{"compound": "orthorhombic calcium zirconate", "space_group": "Pnma", "method": "revTPSS", "calculated minimum vertical gap between the valence and conduction bands [eV]": 4.12}
{"compound": "γ-copper(I) bromide", "space_group": "F-43m", "measured": "zone-centre LO phonon = 169 cm⁻¹ (zinc blende, 190 K, Raman)", "method": "PBEsol", "highest zone-centre mode frequency (LO/TO splitting included) [cm^-1]": 165, "ωLO(Γ) [cm^-1]": 165}
{"compound": "hexagonal niobium diboride", "measured": "formation enthalpy = -251 kJ/mol (298 K)", "method": "optB88-vdW", "heat of formation [eV atom⁻¹]": -0.68}
{"compound": "yttrium nickel borocarbide (YNi2B2C)", "space_group": "I4/mmm", "measured": "C33 = 256.1 GPa (77 K, ultrasonic phase method), C44 = 64.4 GPa (single crystal, 300 K, resonant ultrasound spectroscopy), C66 = 143 GPa (300 K, time of flight)", "method": "r2SCAN+D3", "elastic constant C33 [GPa]": 289, "elastic constant C44 [GPa]": 68.8, "elastic constant C66 [GPa]": 144}
{"compound": "C15 ScAl2", "space_group": "Fd-3m", "measured": "formation enthalpy = -141.6 kJ/mol (reaction calorimetry)", "method": "r2SCANh", "heat of formation [eV atom⁻¹]": -0.54}
{"compound": "molybdenum diiodide (MoI2)", "space_group": "Cmce", "measured": "volume = 34.64 Å³/atom (diffraction)", "method": "revTPSS", "remark": "it relaxed far from the starting structure", "average volume per atom [Å^3/atom]": 39.5}
{"compound": "defect chalcopyrite zinc thiogallate", "space_group": "I-4", "measured": "a = 5.274, c = 10.44 Å (thiogallate)", "method": "LDA", "lattice parameter along the a axis [Å]": 5.189, "c-axis length [Å]": 10.225}
{"compound": "calcium titanium silicate (CaTiSiO5)", "space_group": "C2/c", "measured": "bulk modulus = 131.4 GPa (titanite structure, A2/a, isothermal, high-pressure phase, fit to data above 3.6 GPa, K' fixed at 4, high-pressure X-ray diffraction)", "method": "BLYP, Reuss's bound, as under hydrostatic pressure", "bulk modulus [GPa]": 111}
{"compound": "defect chalcopyrite mercury thiogallate", "space_group": "I-4", "system": "on the r2SCAN structure", "measured": "smallest direct gap = 2.84 eV (thiogallate, 300 K, optical)", "method": "QSGW", "calculated minimum vertical gap between the valence and conduction bands [eV]": 3.44}
{"compound": "O3-LCO", "method": "PBEsol", "elastic constant C33 [GPa]": 224, "elastic constant C44 [GPa]": 60.0, "elastic constant C66 [GPa]": 128}
{"compound": "K3GdF6", "space_group": "P21/c", "method": "PBE", "magnetic moment per atom [μB/atom]": 0.70}
{"compound": "HgCl", "space_group": "I4/mmm", "method": "PBE", "highest zone-centre mode frequency (LO/TO splitting included) [cm^-1]": 284}
{"compound": "CdCl2-type cobalt(II) chloride", "system": "on the r2SCAN+U+rVV10 structure", "measured": "optical gap = 3.35 eV (single crystal, charge-transfer absorption edge)", "method": "G0W0 from HSE06", "calculated minimum vertical gap between the valence and conduction bands [eV]": 5.66}
{"compound": "rutile manganese(II) fluoride", "space_group": "P42/mnm", "measured": "a = 4.875, c = 3.291 Å (rutile)", "method": "r2SCANh", "lattice parameter along the a axis [Å]": 4.862, "c-axis length [Å]": 3.293}
{"compound": "orthorhombic LuFeO3", "space_group": "Pnma", "method": "vdW-DF3-opt2", "heat of formation [eV atom⁻¹]": -2.59}
{"compound": "orthorhombic perovskite silver niobate", "space_group": "Pbcm", "method": "r2SCAN", "cohesion energy [eV atom⁻¹]": 5.64}
{"compound": "In4(P2S6)3", "space_group": "P21/c", "method": "SCAN", "calculated minimum vertical gap between the valence and conduction bands [eV]": 1.94}
{"compound": "B2 CuZn", "measured": "volume = 12.77 Å³/atom (diffraction)", "method": "BLYP", "average volume per atom [Å^3/atom]": 13.9}
{"compound": "CrB-type niobium monoboride", "measured": "a = 3.297, b = 8.722, c = 3.165 Å (on the paper's own axes)", "method": "r2SCAN", "lattice parameter along the a axis [Å]": 3.300, "c-axis length [Å]": 3.167}
{"compound": "lanthanum copper oxysulfide (LaCuOS)", "space_group": "P4/nmm", "measured": "volume = 17.00 Å³/atom (diffraction)", "method": "PBE+D3", "average volume per atom [Å^3/atom]": 16.4}
{"compound": "CaAlSiN3", "space_group": "Cc", "system": "on the r2SCAN structure", "measured": "CaAlSiN3 (orthorhombic, Cmc21): band gap = 4.91 eV", "method": "HSE06", "calculated band gap [eV]": 4.74}
{"compound": "Na2IrO3", "space_group": "C2/m", "method": "r2SCAN+rVV10", "average volume per atom [Å^3/atom]": 11.1}
{"compound": "antifluorite sodium oxide", "measured": "a = 5.56 Å (cF12)", "method": "PBEsol", "lattice parameter along the a axis [Å]": 5.530}
{"compound": "B1 potassium chloride", "measured": "bulk modulus = 19.7 GPa (4.2 K)", "method": "HSE06+D3", "bulk modulus [GPa]": 21}